DFT results

Within DFT (LDA), monoclinic Ba2ZnAsBi (space group P2_1/m, monoclinic) (-3% biaxial strain in the (010) plane) is found to have a calculated smallest direct gap of 0.284 eV.
Co4SiGe (space group Pmc21) was studied in DFT-PBEsol, where its bulk modulus equals 233 GPa.
cubic Cs-Au compound CsAu (space group Pm-3m, cubic) was studied in rev-vdW-DF2, where its mean electron mass equals 0.26 electron masses.
Within DFT-PBEsol, tetragonal Ba-Mn-Al compound BaMnAl6 (space group P4/mmm, tetragonal) is found to have a volume of 20.2 Å³ per atom.
monoclinic AgTaO3 (silver tantalum oxide) (space group C2/m, monoclinic) (at 1.5 GPa) was studied in r²SCAN-L, where its hole mass (harmonic mean over directions) equals 1.395 m_e.
Within OFR2, trigonal Pd-Au-Bi compound PdAuBi2 (space group P-3m1, trigonal) (at 2 GPa) is found to have a density of states within about 0.2 eV of the Fermi level of 0.428 states/eV per atom and a mean Fermi velocity of 7.436 10⁵ m/s.
Within DFT (r2SCAN), cubic ZnFe3S4 (zinc iron sulfide) (space group P-43m, cubic) (remark: not the ground state; doubtful) is found to have a volume of 15.6 Å³ per atom.
monoclinic In2O3 (indium oxide) (space group C2/m, monoclinic) (at 15 GPa) was studied in MS2, where its hole mass (harmonic mean over directions) equals 1.171 m_e.
monoclinic Zr-Ti-Co-Pb compound ZrTi3Co2Pb2 (space group Pm, monoclinic) was studied in DFT-PBEsol (remark: doubtful: two programs disagree under PBEsol), where its extinction coefficient at 589 nm equals 3.142.
rhombohedral SrAl2TiO6 (strontium aluminum titanium oxide) (space group R32, rhombohedral) (on the lattice of SrAl2ZrO6) was studied in mBJ, where its mean electron mass equals 1.48 electron masses.
Within evGW@r²SCAN, orthorhombic MgGeS3 (space group Pnma, orthorhombic) is found to have an onset of strong absorption (10 per μm) of 1.822 eV, a reflectance at 589 nm of 38.65 %, a refractive index at 589 nm of 4.002, an extinction coefficient at 589 nm of 1.036, a refractive index at 193 nm of 2.622 and an extinction coefficient at 193 nm of 1.982.
Within DFT-PBEsol, wurtzite CdTe (space group P63mc) is found to have a volume of 33.9 Å³ per atom. Experiment gives CdTe (F-43m) a volume of 34.01 Å³/atom (diffraction).
Within HSE06+D3, H8TiN2F6 (space group P-3m1) (at 1 GPa) is found to have an onset of strong absorption (10 per μm) of 7.327 eV, a reflectance at 589 nm of 4.033 %, a refractive index at 589 nm of 1.503, an extinction coefficient at 589 nm of 0.000, a refractive index at 193 nm of 1.711 and an extinction coefficient at 193 nm of 0.000.
orthorhombic Ti3MoSi2 (titanium molybdenum silicide) (space group Fmm2, orthorhombic) was studied in PET-MAD-S 1.6 (machine-learned potential), where its lowest optical phonon at the zone centre (negative if imaginary) equals 150.7 cm⁻¹.
Within hybrid DFT (HSE06), rhombohedral MgCdSeTe (space group R3m, rhombohedral) is found to have an energy of formation of -0.94 eV per atom.
cubic KCdF3 was studied in MS-B86bl, where its median energy of the optical transitions equals 13.03 eV.